formula, symmetry, functional, volume [Å³/atom], measured
MoPb2, #180, LDA, 21.0, -
ZrN, #194, AM05, 11.8, ZrN (Fm-3m): volume 11.99 Å³/atom (diffraction)